Simulation summary

We ran DFT (r2SCAN) on RuB in P-6m2 and found that its bulk modulus is 326 GPa. Experimentally, RuB (P-6m2) has a bulk modulus of 261 GPa (powder).

We ran r²SCAN+U on Sr2CrWO6 in I4/mmm and found that its net moment is 0.0 μB per atom.

When rhombohedral Ca2MnNiO6 in R3 (element: Li) is calculated with derived from the filling of voids (a learned potential's choice of filling), the capacity on filling it with Li is 90 mAh/g.

When triclinic Ag3Mn2O5 in P-1 is calculated with r²SCAN+U, the calculated least direct gap is 0.77 eV.

We ran r²SCAN+rVV10 on monoclinic C4Mn3Sb in C2/m and found that its density is 4.68 g/cm³, its energy above competing phases is 265 meV/atom, its cohesive energy is 5.34 eV/atom and its states at Fermi level is 0.36 per eV per atom.

We ran DFT (r2SCAN) on monoclinic CuNi2Pd3Te4 in Cm (NM calculation) and found that its volume is 19 Å³ per atom.

When cubic BeIr in Pm-3m is calculated with DFT (r2SCAN), the shear modulus is 143 GPa and the Young's modulus is 364 GPa.

We ran r²SCAN+rVV10 on Rb2AgIrBr6 in Fm-3m and found that its density is 5.40 g/cm³, its energy above competing phases is 28 meV/atom and its cohesive energy is 3.15 eV/atom.